compound	space group	system	theory	remark	result	measured
NaNb3O3	Pm-3m	-	r²SCAN	-	theoretical density 7.07 g/cm^3; decomposition energy ΔE_d (compound minus competing phases) 278 meV per atom; cohesion energy 5.89 eV/atom; DOS(E_F) 0.56 per eV per atom	-
Ta9O21(AsO4)	I-4	-	an optimally tuned hybrid (PBE-based, with a spin-orbit correction)	-	computed direct–fundamental bandgap difference (optimally tuned hybrid functional) 0.03 eV	-
ordered HgIn0.75Ga1.25S4	I-4	-	HSE06	-	computed VBM–CBM gap 2.44 eV	-
LiTl2InCl6	I4/m	-	r2SCAN+rVV10	-	Fröhlich α_e 4.74; Fröhlich polaron binding energy for electrons 116.6 meV; static dielectric constant used in the polaron calculation 18.4; average LO phonon energy 23 meV	-
KNdTe2	R-3m	-	r2SCAN+rVV10	4f moments left out	net magnetic moment μ 0.00 μB per atom	-
CsAlMo2O8	P-3m1	-	r²SCAN	-	electronic contribution to the dielectric constant from r2SCAN 2.81	-
CaScO(BO3)	Pnma	-	r²SCAN	-	mean atomic volume 11.5 Å3/atom	volume 11.65 Å³/atom (296 K, diffraction)
HfBe2	P6/mmm	(10-11) surface	r²SCAN	-	vacuum work function 3.91 eV	-
RbBaNbS4	Pnma	-	r²SCAN	-	computed VBM–CBM gap 2.42 eV	-
Si3As2I3(0001) surface	P312	-	r2SCAN+rVV10	-	IE (semilocal DFT) 5.59 eV; χ (semilocal DFT) 4.01 eV	-
Pb2HgO2Cl2	C2/m	-	r2SCAN+rVV10	-	mean atomic volume 21.5 Å3/atom	-
PtPb3	Cmcm	-	r²SCAN	-	net magnetic moment μ 0.00 μB per atom	-
ZrGa2	Cmcm	-	r²SCAN	-	net magnetic moment μ 0.00 μB per atom	-
CoBe3Al2	Pmna	-	r²SCAN	-	net magnetic moment μ 0.00 μB per atom	-
IrPTe	Pbca	-	r²SCAN	-	electronic contribution to the dielectric constant from r2SCAN 15.35	-
CaBe2N2	I4/mcm	-	HSE06	-	computed VBM–CBM gap 3.71 eV	-
Mg2ZnCl6	I-42d	-	r²SCAN	-	theoretical density 2.17 g/cm^3; decomposition energy ΔE_d (compound minus competing phases) 71 meV per atom; cohesion energy 3.24 eV/atom	-
NaNbN2	I-42d	-	r²SCAN	-	heat of formation -0.97 eV/atom	-
TbFe2Si2	I4/mmm	-	r²SCAN	-	heat of formation -0.58 eV/atom	-
2H-WS2	P63/mmc	-	r2SCAN+D4	-	mean atomic volume 18.2 Å3/atom	volume 17.68 Å³/atom (diffraction)
Y3Sn	Pm-3m	-	PBE	-	mean atomic volume 28.2 Å3/atom	-
GdPtPb(10-10) surface	P-62m	-	PET-MAD, on a structure that it relaxed and DFT didn't	-	MLIP adsorption energy E_ads of C at the MLIP-relaxed geometry 2.89 eV; ΔE_ads of CH3 (ML potential for both geometry optimisation and energy) -0.15 eV; ΔE_ads(C) − ΔE_ads(CH3) (MLIP energies, MLIP-relaxed geometry) 3.05 eV	-
BaAcAl6	Pmm2	-	r²SCAN	-	mean atomic volume 25.2 Å3/atom	-
AgZnBr3	C222	-	r2SCAN+rVV10	-	net magnetic moment μ 0.00 μB per atom	-